Simulation summary

compound & symmetry & system & lab value & theory & remark & result \\
\hline
aluminum thiophosphate & P$\bar{4}$2c & +2.4% biaxial strain parallel to (001) & - & PBE+D3(BJ) & doubtful & cell parameter along the c axis 8.380 angstrom \\
Cd$_{3}$SeTe$_{2}$ & P3m1 & - & - & DFT (PBEsol) & doubtful: the gap is so narrow that the bands may be inverted & average electron effective mass 0.04 m_e \\
BaB2C6 & Amm2 & - & - & PW91 & doubtful: it includes the strain energy of another functional's geometry & formation energy per atom -0.3 eV atom⁻¹ \\
GaInSeTe & P$\bar{6}$m2 & - & - & PBE+D3(BJ) & doubtful & single-crystal elastic constant C44 8.84 GPa; Poisson's ratio (Voigt–Reuss–Hill average) 0.272 \\
tantalum niobium oxide TaNbO$_{5}$ & P1 & P1 ordered phase, 33% dissimilar pairs & - & rSCAN & doubtful: it includes the strain energy of another functional's geometry & formation energy per atom -2.9 eV atom⁻¹ \\
BiGe$_{2}$Sb$_{3}$Se$_{8}$ & Cm & - & - & vdW-DF2 & - & formation energy per atom -0.3 eV atom⁻¹ \\
tantalum phosphide & P$\bar{6}$m2 & - & - & optB88-vdW & - & density of states within about 0.2 eV of the Fermi energy 0.157 states/eV per atom; average Fermi velocity 4.090 10⁵ m/s \\
lead titanium tin oxide Pb$_{2}$TiSnO$_{6}$ & Fm$\bar{3}$m & +3% uniaxial deformation along [001], cell otherwise fixed & - & DFT (PBE) & - & calculated lowest direct bandgap 2.345 eV \\
wurtzite AlN & P63mc & -1.5% uniaxial strain along [11-20] & unstrained AlN (P63mc): volume = 10.43 Å³/atom (diffraction) & MEAM (force field) & - & cell volume per atom 10 Å³/atom \\
GeO$_{8}$Si$_{3}$ & C2/m & +1.6% biaxial strain parallel to (001) & - & rigid-ion Morse (force field) & - & cell volume per atom 9 Å³/atom \\
Mg$_{2}$SeTe & R3m & - & - & hybrid DFT (HSE06) & - & calculated band-gap energy 2.6 eV \\
Bi$_{2}$SeTe$_{2}$ & - & nanosheet & - & PET-OMat-S (machine-learned potential) & without LO-TO splitting & ω$_{max}$(Γ) 155 cm⁻¹ \\
L21 Fe$_{2}$GeMn & - & - & Fe2GeMn (hexagonal DO19, P63/mmc): saturation moment per atom = 1.255 μB (5 K, vibrating sample magnetometry) & DFT (PBE) & not the ground state & magnetic moment 0.8 Bohr magnetons per atom \\
SnGeSe2 & - & sheet, +3.2% uniaxial strain in its plane, at right angles to a shortest lattice vector, other dimensions held & - & DFT (PBEsol) & without LO-TO splitting & ω$_{max}$(Γ) 226 cm⁻¹ \\
Pb2GeSi & C2/m & - & - & vdW-DF-cx & - & density of states within about 0.2 eV of the Fermi energy 0.376 states/eV per atom \\
Be12Fe & I4/mmm & - & density = 2.446 g/cm³ (X-ray density), a = 7.25 Å (diffraction) & DFT (PBE) & - & density ρ 2.584 g/cm^3; mean nearest-neighbour distance 2.133 angstrom; lattice constant a 7.169 angstrom; cell parameter along the c axis 4.101 angstrom; mean distance between the iron site and the 20 closest atoms 2.606 angstrom \\
intermetallic ZnAl & R$\bar{3}$m & +1% biaxial strain parallel to (0001) & - & PET-OMAD-S (machine-learned potential) & - & lowest ω$_{opt}$(Γ) (< 0 if imaginary) 154.0 cm⁻¹ \\
arsenopyrite iron sulfarsenide & - & applied [100]–[010] shear of +6.75% & - & DFT (PBE) & - & average electron effective mass 2.91 m_e \\
indium scandium zinc oxide InScZnO$_{4}$ & R3m & - & - & SevenNet-l3i5 (machine-learned potential) & - & VRH shear modulus G 50.38 GPa; aggregate Young's modulus Y (VRH) 134.9 GPa; single-crystal elastic constant C11 222.3 GPa; single-crystal elastic constant C12 132.9 GPa; single-crystal elastic constant C13 86.11 GPa; single-crystal elastic constant C33 209.4 GPa \\
InGaAs2 & P3m1 & at 6 GPa & Ga0.5In0.5As (alloy, F-43m): band gap = 0.72 eV (polycrystal, 300 K, direct, n = 5e16 to 2.5e18 cm-3, photoconductivity) & DFT (LDA) & doubtful: so small a gap may close between the k-points & calculated band-gap energy 0.0 eV \\
tantalum tungsten molybdenum phosphide TaW$_{2}$MoP$_{4}$ & Pmm2 & +1% [100] uniaxial strain & - & DFT (PBE) & - & lattice constant a 3.292 angstrom; unit-cell parameter b 6.454 angstrom; cell parameter along the c axis 5.644 angstrom; density ρ 10.64 g/cm^3; mean nearest-neighbour distance 2.472 angstrom; minimum first-shell coordination distance d$_{min}$ of W 2.478 angstrom \\
intermetallic TaNb$_{2}$Ru$_{3}$ & P4/mmm & - & - & SevenNet-0 (machine-learned potential) & - & lowest ω$_{opt}$(Γ) (< 0 if imaginary) -39.93 cm⁻¹ \\
tantalum hafnium nitride TaHf$_{2}$N$_{3}$ & P$\bar{6}$m2 & - & - & PET-OMat-S (machine-learned potential) & - & cell volume per atom 12 Å³/atom \\
titanium tungsten silicide TiWSi$_{2}$ & Pmm2 & - & - & DFT (PBE) & - & density of states within about 0.2 eV of the Fermi energy 0.418 states/eV per atom; average Fermi velocity 5.758 10⁵ m/s \\
zirconium titanate & Cmmm & +1.5% uniaxial deformation along [001], cell otherwise fixed & unstrained ZrTiO4 (alloy, Pbcn): highest zone-centre phonon = 799 cm⁻¹ (Raman spectroscopy) & DFT (PBE) & without LO-TO splitting & ω$_{max}$(Γ) 747 cm⁻¹ \\
4H-silicon carbide & P6$_{3}$mc & -1.5% biaxial strain parallel to (10$\bar{1}$0) & unstrained SiC (4H, P63mc): hole mass = 1 m_e (density-of-states) & DFT (PBE) & - & orientationally averaged effective hole mass (harmonic average) 0.593 m_e \\
rubidium silver chloride Rb$_{4}$AgCl$_{5}$ & Immm & - & - & PET-OMat-S (machine-learned potential) & - & lowest ω$_{opt}$(Γ) (< 0 if imaginary) -78.42 cm⁻¹ \\
intermetallic WPb$_{2}$ & P6$_{2}$22 & - & - & DFT (r2SCAN) & - & cell volume per atom 22 Å³/atom \\
intermetallic CoNiAl & I4mm & +3% uniaxial deformation along [110], cell otherwise fixed & - & DFT (PBE) & - & magnetic moment 0.4 Bohr magnetons per atom \\
CGeSn$_{2}$ & P$\bar{4}$m2 & -1% biaxial strain parallel to (001) & - & DFT (r2SCAN) & - & lattice strain Δd/d$_{0}$ of the (001) planes 0.864 % \\
lanthanum palladium iron germanide LaPdFeGe$_{2}$ & F222 & -2.4% biaxial strain parallel to (001) & - & DFT (PBEsol) & - & cell volume per atom 18 Å³/atom \\
TaMo2ReS8 & No. 10 & at 4.5 GPa & - & r2SCAN+rVV10 & - & density of states within about 0.4 eV of the Fermi energy 0.481 states/eV per atom \\